Sc6OsRu3Au2 (space group #107) was studied in r2SCAN, where its average volume per atom equals 17.2 Å3/atom.
Within r2SCAN+D3(BJ)-ATM, tausonite (strontium titanate) is found to have an average volume per atom of 11.9 Å3/atom. As measured, it has a volume of 11.85 Å³/atom (diffraction).
TiPd7 (space group #139) (-1.2% biaxial strain in the (100) plane) was studied in GFN1-xTB (tight binding), where its average volume per atom equals 15.3 Å3/atom.
Within PET-OMat-S (machine-learned potential), ZrTiTa2Mo6 (space group #38) (-1.5% biaxial strain in the (001) plane) is found to have an average volume per atom of 16.6 Å3/atom.
Within HSE06, Ga2AlN2P (space group #156) is found to have an average volume per atom of 13.8 Å3/atom.
MAX-phase Zr2InN (-0.75% uniaxial strain along [0001]) was studied in r2SCAN+SOC, where its average volume per atom equals 17.4 Å3/atom.
TiPt2S2Se4 (space group C2/m) was studied in HSE06+D3(BJ), where its average volume per atom equals 19.6 Å3/atom.
Within rMS-RPBEl, YMoGe (space group #129) is found to have an average volume per atom of 19.9 Å3/atom.
Within HSE06, CGe2Si5 (space group #121) is found to have an average volume per atom of 17.6 Å3/atom.
HfIrPtAu (space group #47) was studied in optB88-vdW, where its average volume per atom equals 16.7 Å3/atom.
Within HSE06+D3(BJ), Hf3SSe3Te2 (space group #156) is found to have an average volume per atom of 24.8 Å3/atom.
Ba2Cu3AgO4 (space group #12) (-2% uniaxial strain along [010]) was studied in PET-OMAD-S (machine-learned potential), where its average volume per atom equals 16.5 Å3/atom.
Within PBEsol0, Hf3PbO8 (space group #71) is found to have an average volume per atom of 12.6 Å3/atom.
In5P4Sb (space group Imm2) (-3.6% biaxial strain in the (100) plane) was studied in r2SCAN+D3(BJ)-ATM+SOC, where its average volume per atom equals 25.9 Å3/atom.
BSi2As (space group I-42d) (+0.5% biaxial strain in the (100) plane) was studied in HSE06, where its average volume per atom equals 16.3 Å3/atom.
Within r2SCAN, barium aluminate (BaAl2O4) (space group #40) is found to have an average volume per atom of 14.8 Å3/atom. Experimentally, BaAl2O4 (P6322) has a volume of 14.82 Å³/atom (diffraction).
Within PBEsol, Sn2Ge3C (space group #44) is found to have an average volume per atom of 21.9 Å3/atom.
SmYO2Br2 (space group #74) (+0.5% biaxial strain in the (001) plane) was studied in MACE-MPA-0+D3(BJ) (machine-learned potential), where its average volume per atom equals 20.7 Å3/atom.
Within r2SCAN, orthorhombic perovskite yttrium indium oxide (at 3 GPa) is found to have an average volume per atom of 12.7 Å3/atom. In the lab, YInO3 (P63cm) at ambient pressure shows a volume of 13.86 Å³/atom (diffraction).
SrNi2Si2 (space group #139) was studied in r2SCAN, where its average volume per atom equals 16.7 Å3/atom.
Within LDA, VTaC2 (space group #166) is found to have an average volume per atom of 9.7 Å3/atom.
Cr2MoRh6Pt3 (space group #12) was studied in HSE06, where its average volume per atom equals 14.0 Å3/atom.
Within optB86b-vdW, zinc-blende GaSb (space group F-43m) (-2% biaxial strain in the (001) plane) is found to have an average volume per atom of 28.6 Å3/atom.
Within PBEsol, Mg3SSe2 (space group #71) (-2% biaxial strain in the (001) plane) is found to have an average volume per atom of 18.7 Å3/atom.
Within PBEsol, MoNi2Si2 (space group P4/mbm) is found to have an average volume per atom of 11.8 Å3/atom.
Within PBEsol, TiRu2PtAl2 (space group Cmmm) is found to have an average volume per atom of 13.8 Å3/atom.
MgAg2SnSe4 (space group I-42m) (-0.5% biaxial strain in the (100) plane) was studied in PBEsol, where its average volume per atom equals 26.7 Å3/atom.
Within PET-OMat-S (machine-learned potential), CdLa2VO6 (space group R-3) is found to have an average volume per atom of 13.7 Å3/atom.
Within PET-OMAD-S (machine-learned potential), magnesium metasilicate post-perovskite is found to have an average volume per atom of 8.2 Å3/atom. In experiments on MgSiO3 (Pbca), the volume is 10.40 Å³/atom (diffraction).
LaCu2InO4 (space group P-3m1) (-3% biaxial strain in the (0001) plane) was studied in HSE06, where its average volume per atom equals 15.4 Å3/atom.
Hf2MoNi (space group P4/mmm) was studied in MACE-MPA-0 (machine-learned potential), where its average volume per atom equals 17.4 Å3/atom.
Within PET-MAD-S 1.6 (machine-learned potential), MgScIrPt (space group #99) is found to have an average volume per atom of 16.1 Å3/atom.